DFT results

With r2SCAN+rVV10, we obtain for CdCl2SSn in Cmcm a bulk elastic modulus of 30 GPa. Calculations on Y3Ir4P4 in Immm with r2SCAN yield a bulk elastic modulus of 175 GPa. With r2SCAN, we obtain for AlBa3GaSn2 in Imm2 a bulk elastic modulus of 34 GPa. With r2SCAN, we obtain for CuLa2Zn2 in C2/m a bulk elastic modulus of 52 GPa. Calculations on AsMgPd in P4/nmm with r2SCAN yield a bulk elastic modulus of 90 GPa. With r2SCAN, we obtain for Ti2ZnZr2 in C2/c a bulk elastic modulus of 96 GPa. With r2SCAN, we obtain for Y2MgSnC in P4/mmm a bulk elastic modulus of 84 GPa. Calculations on Ni3W in Pmmn with r2SCAN yield a bulk elastic modulus of 273 GPa. With r2SCAN+rVV10, we obtain for P2S6V in P1 a bulk elastic modulus of 26 GPa. Calculations on GeNb14Ta in P4/mmm with r2SCAN yield a bulk elastic modulus of 174 GPa. With r2SCAN, we obtain for Sc4GeSiC2 in P-6m2 a bulk elastic modulus of 110 GPa. With r2SCAN, we obtain for IrNi5Sc6 in Cmmm a bulk elastic modulus of 125 GPa. With r2SCAN, we obtain for Pd5AgSi in P4/mmm a bulk elastic modulus of 163 GPa. Calculations on Ag3Au3In2 in Pmmm with r2SCAN yield a bulk elastic modulus of 108 GPa. Experimentally, MnAl2O4 (Fd-3m) has a bulk modulus of 200 GPa (single crystal, Brillouin scattering). Calculations on manganese aluminum oxide spinel in Fd-3m with r2SCAN+U yield a bulk elastic modulus of 199 GPa. With r2SCAN, we obtain for AgAlAuCu in F-43m a bulk elastic modulus of 140 GPa.